DFT results

Experimentally, LaSn3 (Pm-3m) has a volume of 27.34 Å³/atom (diffraction). PBE+D3 predicts that L12 LaSn<sub>3</sub> has a volume of 27.8 Å³ per atom.
LDA gives MnSbS<sub>3</sub> (C2/m) (remark: doubtful: it includes the strain energy of another functional's geometry) an energy of formation of -0.38 eV per atom.
LDA gives KLaZr2O6 (P4/mmm) (at 10 GPa) a volume of 12.8 Å³ per atom.
PBEsol gives Ga<sub>5</sub>P<sub>2</sub>As<sub>2</sub>Sb (Imm2) (on the lattice of Al5P2As2Sb) a shear modulus (Hill average) of 42.46 GPa, a Young's modulus (Hill average) of 104.9 GPa, a Poisson's ratio (Hill average) of 0.235, a longitudinal speed of sound in a polycrystal of 4.988 km/s and a transverse speed of sound in a polycrystal of 2.935 km/s.
Experiment gives VN (Fm-3m) a formation enthalpy of -1.13 eV/atom (298 K). PBE gives vanadium nitride (VN) (P6<sub>3</sub>/mmc) an energy of formation of -1.01 eV per atom.
revPBE predicts that NbTa<sub>5</sub>IrPt intermetallic (Pmm2) (remark: doubtful: it includes the strain energy of another functional's geometry) has an energy of formation of -0.43 eV per atom.
rigid-ion Morse (force field) gives ordered Zr<sub>0.25</sub>Ti<sub>0.75</sub>O<sub>2</sub> (Cmmm) a bulk modulus of 234 GPa.
MACE-MPA-0 (machine-learned potential) predicts that NaCl-type InSe has a shear modulus (Hill average) of 16.20 GPa, a Young's modulus (Hill average) of 42.03 GPa, an elastic constant C11 of 69.11 GPa, an elastic constant C12 of 17.20 GPa and an elastic constant C44 of 11.70 GPa.
PBE gives YScGaN3 (P3m1) (on the lattice of YScInN3) (remark: without LO-TO splitting) a top optical phonon of 539 cm⁻¹.
PET-OMat-S (machine-learned potential) gives aluminum vanadium selenide (AlVSe<sub>4</sub>) (I-4) (remark: without LO-TO splitting) a top optical phonon of 361 cm⁻¹.
PBE gives tungsten molybdenum silicide (W<sub>2</sub>MoSi<sub>6</sub>) (C222) a lattice constant a of 4.616 Å, a lattice constant b of 8.004 Å, a lattice constant c of 6.638 Å, a density of 8.561 g/cm³, a mean distance to the nearest neighbour of 2.574 Å and a shortest distance from Mo to its first shell of neighbours of 2.583 Å.
PBE gives MnCu5 (P2/m) (+1.5% uniaxial strain along [001]) a lattice constant a of 4.465 Å, a lattice constant b of 2.594 Å, a lattice constant c of 6.443 Å, a density of 8.293 g/cm³, a mean distance to the nearest neighbour of 2.578 Å and a shortest distance from Cu to its first shell of neighbours of 2.576 Å.
LDA gives Ag<sub>3</sub>Cu<sub>3</sub>Sn<sub>2</sub> intermetallic (Pm) (+0.75% uniaxial strain along [010]) a lattice constant a of 4.917 Å, a lattice constant b of 4.500 Å, a lattice constant c of 5.636 Å, a density of 10.01 g/cm³, a mean distance to the nearest neighbour of 2.710 Å and a shortest distance from Sn to its first shell of neighbours of 2.698 Å.
HSE06@PBE predicts that an isolated sheet of GeSe (+3.2% biaxial strain in its plane) has an electron affinity of 3.40 eV.
r2SCAN+D3(BJ) predicts that Sn2S3Se (Cm) (remark: doubtful) has a mean electron mass of 0.37 electron masses.
SevenNet-0 (machine-learned potential) predicts that MoPAs (Cm) (+2.4% uniaxial strain along [100], other dimensions held) has an energy relative to the unstrained cell of 5.400 meV/atom and a uniaxial stress, positive in tension of 4.304 GPa.